According to MACE-MPA-0 (machine-learned potential), rock-salt HfN (space group Fm-3m) has an isotropic shear modulus μ (Hill approximation) of 128.6 GPa, an isotropic Young's modulus in the Voigt–Reuss–Hill (VRH) scheme of 335.1 GPa, a stiffness matrix element C11 of 505.9 GPa, a stiffness matrix element C12 of 172.3 GPa, a stiffness matrix element C44 of 108.0 GPa and a Poisson's ratio (Voigt–Reuss–Hill average) of 0.303. In experiments on it, the shear modulus is 141 GPa (isotropic average), the Young's modulus is 530 GPa (fcc), the C11 is 679 GPa (rock salt), the C12 is 119 GPa (295 K, neutron scattering), the C44 is 150 GPa (295 K, neutron scattering) and the Poisson's ratio is 0.25 (cubic).
At the MACE-MPA-0 (machine-learned potential) level, the Fe-Pd compound Fe2Pd (space group I4/mmm) shows an isotropic shear modulus μ (Hill approximation) of 50.55 GPa, an isotropic Young's modulus in the Voigt–Reuss–Hill (VRH) scheme of 135.7 GPa, a stiffness matrix element C11 of 240.3 GPa, a stiffness matrix element C12 of 51.56 GPa, a stiffness matrix element C13 of 132.4 GPa and a stiffness matrix element C33 of 183.2 GPa.